Computed values

| Formula | Space group | System | Theory | V/N [Å^3/atom] | experiment |
|---|---|---|---|---|---|
| RuNbN2 | P-6m2 | - | DFT (r2SCAN) | 11 | - |
| zinc monoselenide | - | - | PET-OMat-S (machine-learned potential) | 24 | volume = 22.55 Å³/atom (diffraction) |
| B$_3$N$_2$As | I$\bar{4}$m2 | - | GFN1-xTB (tight binding) | 8 | - |
| Re$_3$Os | Pm$\bar{3}$n | - | WC | 15 | - |
| ScAl$_2$N$_3$ | I$\bar{4}$m2 | uniaxially strained by -1.5% along [110] | SevenNet-0 (machine-learned potential) | 12 | - |
| CsK$_2$P | Fm$\bar{3}$m | - | DFT (PBEsol) | 33 | - |
| rutile germanium(IV) oxide | P4$_2$/mnm | biaxially strained by -1.5% in the (001) plane | PET-OMat-S+D3(BJ) (machine-learned potential) | 9 | unstrained GeO2 (P42/mnm): volume = 9.26 Å³/atom (diffraction) |
| MgGeN2 | P3m1 | -3% biaxial strain in the (0001) plane | PBE+D3 | 12 | - |
| potassium bromate | R3m | - | DFT (PBEsol) | 17 | volume = 16.95 Å³/atom (diffraction) |
| beta-cristobalite SiO2 | I-42d | +2% uniaxial strain along [001] | Vashishta (force field) | 15 | unstrained SiO2 (P3121): volume = 12.58 Å³/atom (diffraction) |
| ordered In$_{0.5}$Al$_{0.5}$P | P$\bar{4}$m2 | uniaxially strained by +1.6% along [110] | DFT (PBE) | 24 | - |
| SnSi$_5$ | I$\bar{4}$m2 | - | DFT (PBEsol) | 17 | - |
| RbO$_3$Br | R3m | biaxially strained by -0.5% in the (0001) plane | DFT (PBEsol) | 18 | - |
| HgCdS2 | P3m1 | - | PBE+D4 | 26 | - |
| half-Heusler ScNiSb | F$\bar{4}$3m | - | DFT (r2SCAN) | 19 | - |
| AuCd-type MoPt | - | - | DFT (r2SCAN) | 15 | - |